Compound & Symmetry & Case & Functional & Remark & Result & expt. \\
\hline
GaB4As5 & Imm2 & at 0.5 GPa & MS2 & - & atomic volume 15 Å³/atom & - \\
K2AgLuCl6 & Fm-3m & at 4 GPa & r2SCAN meta-GGA & - & atomic volume 26 Å³/atom & - \\
Ti3Nb2N5 & R-3m & - & PET-OMAD-S (machine-learned potential) & - & second-order elastic constant C$_{44}$ 194.2 GPa & - \\
ordered ZnS$_{0.5}$Se$_{0.5}$ & P3m1 & +2% biaxial strain in the (0001) plane, other dimensions held & PW91 & - & hole effective mass m$_{h}$* harmonically averaged over directions 0.335 m₀ & - \\
CuLiO$_{2}$ & P3m1 & - & LDA (VWN) & doubtful: it includes the strain energy of another functional's geometry & total energy with respect to the C2/m structure 152.2 meV per atom & - \\
CaGa$_{8}$Sc & C2/m & +0.75% shear strain between [001] and [010] & DFT (PBEsol) & doubtful & mean density of states in a window of roughly ±0.2 eV centred on E$_{F}$ 0.408 states/eV per atom & - \\
L21 FeRu$_{2}$Sn & - & - & r2SCAN meta-GGA & - & mean density of states in a window of roughly ±0.2 eV centred on E$_{F}$ 0.503 states/eV per atom; average Fermi velocity 4.430 10⁵ m/s; spin polarization around the Fermi energy 14.10 %; Voigt–Reuss–Hill shear modulus 100.2 GPa; Young's modulus (Voigt–Reuss–Hill average) 261.1 GPa; second-order elastic constant C$_{11}$ 320.2 GPa & - \\
RuO2 & P42/mnm & -1.2% biaxial strain in the (001) plane & GFN1-xTB (tight binding) & - & elastic strain energy 2.486 meV per atom; mean in-plane stress (negative in compression) -3.758 GPa & - \\
Mg3Li2Au & P-3m1 & -1.5% biaxial strain in the (10-10) plane & PET-OMat-S (machine-learned potential) & - & elastic strain energy 2.259 meV per atom; mean in-plane stress (negative in compression) -1.339 GPa & - \\
AlBaHSi & P3m1 & +3% biaxial strain in the (10-10) plane & DFT (PBEsol) & - & atomic volume 21 Å³/atom & - \\
spinel dicobalt titanate & Fd$\bar{3}$m & - & DFT (PBEsol) & - & spin polarization around the Fermi energy -93.67 %; Voigt–Reuss–Hill shear modulus 52.29 GPa; Young's modulus (Voigt–Reuss–Hill average) 144.3 GPa; second-order elastic constant C$_{11}$ 262.5 GPa; second-order elastic constant C$_{12}$ 169.8 GPa; second-order elastic constant C$_{44}$ 56.64 GPa & - \\
ordered Sn$_{0.5}$Ge$_{0.5}$Se & P4/mmm & - & DFT (PBEsol) & - & formation energy -0.3 eV atom⁻¹ & - \\
O$_{6}$RuSr$_{2}$Zr & P4/mcc & - & DFT-LDA & - & atomic volume 13 Å³/atom & - \\
TaWRu3Co3 & P4mm & -0.75% biaxial strain in the (001) plane & PBEsol+SOC & - & mean density of states in a window of roughly ±0.2 eV centred on E$_{F}$ 0.871 states/eV per atom & - \\
O$_{5}$SnW & Pm & - & DFT (PBEsol) & doubtful & hole effective mass m$_{h}$* harmonically averaged over directions 2.086 m₀ & - \\
Bi$_{2}$Ge$_{2}$STe$_{4}$ & Cm & - & r2SCAN meta-GGA & - & theoretical band gap 0.3 eV & - \\
ZrCrN2 & R-3m & - & DFT-LDA & - & mean density of states in a window of roughly ±0.2 eV centred on E$_{F}$ 0.247 states/eV per atom; average Fermi velocity 5.222 10⁵ m/s; spin polarization around the Fermi energy -66.78 %; max. atomic spin moment m$_{s}$ 1.996 Bohr magnetons & - \\
ordered Ge$_{0.5}$Si$_{0.5}$O$_{2}$ & C2 & -1.5% uniaxial strain along [001], other dimensions held & DFT-LDA & - & theoretical band gap 4.0 eV & - \\
ordered Sn$_{0.4}$Si$_{0.6}$ & R$\bar{3}$m & - & DFT (PBEsol) & - & atomic volume 25 Å³/atom & - \\
Ga4Se3S & P3m1 & -2% biaxial strain in the (0001) plane & DFT-LDA & - & theoretical band gap 1.2 eV & - \\
SnCuPF & P4/mmm & - & DFT (PBE) & - & atomic volume 18 Å³/atom & - \\
Sr2NbRuO6 & I4/m & - & DFT (PBEsol) & doubtful & mean density of states in a window of roughly ±0.4 eV centred on E$_{F}$ 0.299 states/eV per atom; spin polarization around the Fermi energy -52.48 % & - \\
elemental antimony & R$\bar{3}$m & - & rev-vdW-DF2 & - & atomic volume 30 Å³/atom & Sb (Pm-3m): volume = 31.55 Å³/atom (diffraction) \\
colquiriite-type CaF$_{6}$LiV & - & - & PBE+U & - & formation energy -3.6 eV atom⁻¹ & - \\